Calculations on HfNi5 (space group F-43m) with r²SCAN yield an E$_{f}$ of -0.3 eV per atom.
With HSE, we obtain for the (010) surface of Pd2P (space group Cmc21) (8.3 Å film) (remark: doubtful: it includes the strain energy of another functional's geometry) a surface energy γ of 1.0 J m⁻².
With WC, we obtain for Ge replacing Zn ($\mathrm{Ge_{Zn}}$) in zinc blende ZnO (on 1 of 16 sublattice sites) a calculated largest gap near E$_{F}$ of 0.493 eV and a calculated HOMO-LUMO gap of 0.374 eV. Measurements on undoped ZnO (zinc blende, F-43m) find a band gap of 3.27 eV.
With mBJ, we obtain for Ga replacing In ($\mathrm{Ga_{In}}$) (site 1 of 2) in tetragonal In$_{3}$AlP$_{4}$ (space group No. 121) (on 1 of 12 sublattice sites) a calculated largest gap near E$_{F}$ of 2.161 eV and a calculated HOMO-LUMO gap of 2.161 eV. Experiment gives In3AlP4 (alloy, P63mc) a band gap of 2.05 eV (nanostructure, 300 K, cathodoluminescence).
Calculations on the (10-10) surface of Ti6GeSi2 (space group P-62m) (5.9 Å film) with r²SCAN yield a calculated E$_{gap}$ of 0.0 eV.
Calculations on tetragonal ZnIr$_{2}$Se$_{4}$ (space group No. 141) with r²SCAN yield an a of 7.431 Å and a c-axis length of 10.51 Å.
With HSE, we obtain for the monoclinic Cd$_{4}$SSe$_{3}$(010) surface (space group No. 12) (t$_{film}$ = 9.8 Å) a work function φ of 5.2 eV.
Calculations on a (001)-oriented film of Nb$_{2}$VC$_{2}$ (~11 Å thick, indexed on the ordered crystal's axes) with GGA-PBEsol yield a density of states within about 0.2 eV of the Fermi energy of 0.672 states/eV per atom.
Calculations on Cd replacing Tl ($\mathrm{Cd_{Tl}}$) in rhombohedral RbTlI$_{2}$ (space group No. 160) (on 1 of 7 sublattice sites) with HSE yield an a of 5.024 Å, a c-axis length of 26.20 Å, an avg. dopant–NN distance (6 neighbors) of 3.444 Å and a volume change per atom of -1.242 %.
With r²SCAN, we obtain for Pb replacing Ga ($\mathrm{Pb_{Ga}}$) in tetragonal BaAgGaGe$_{2}$ (space group No. 119) (on 1 of 5 sublattice sites) an a of 4.698 Å, a c-axis length of 10.65 Å, an avg. dopant–NN distance (4 neighbors) of 2.933 Å and a volume change per atom of 2.774 %.
With HSE, we obtain for a neutral N vacancy ($\mathrm{V_{N}}$) (site 1 of 2) in trigonal Zr$_{8}$Ga$_{4}$CN$_{3}$ (space group No. 164) (pure-element reservoirs, 48-atom supercell) (remark: doubtful: it includes the strain energy of another functional's geometry) an E$_{form}$ of 4.5 eV.
Calculations on the hexagonal UIrAl(10$\bar{1}$0) surface (space group No. 189) (t$_{film}$ = 5.9 Å) with GGA-PBEsol yield a calculated E$_{gap}$ of 0.0 eV.
With HSE, we obtain for a neutral Cl vacancy ($\mathrm{V_{Cl}}$) (site 2 of 3) in monoclinic Hg$_{2}$AsCl$_{2}$ (space group No. 12) (40-site supercell) a calculated HOMO-LUMO gap of 0.000 eV.
Calculations on Si replacing Te ($\mathrm{Si_{Te}}$) in rhombohedral Sb$_{2}$Se$_{2}$Te (space group No. 160) (on 1 of 7 sublattice sites) with HSE06+D3(BJ) yield a calculated largest gap near E$_{F}$ of 0.214 eV and a calculated HOMO-LUMO gap of 0.214 eV.
With HSE, we obtain for a (001)-oriented film of Au$_{3}$In (around 10 angstroms thick, outermost indium swapped out for antimony) (remark: doubtful) a density of states within about 0.2 eV of the Fermi energy of 0.264 states/eV per atom.
With GGA-PBEsol, we obtain for the monoclinic TlCuTiTe$_{3}$(010) surface (space group No. 11) (t$_{film}$ = 7.8 Å) an ionisation energy of 4.9 eV.